How well do first-principles methods describe C4H18B10N2 (C2/c)?

Volume: calculated: r2SCAN+rVV10 8.51 Å³/atom | expt.: 8.90 Å³/atom (95 K, diffraction)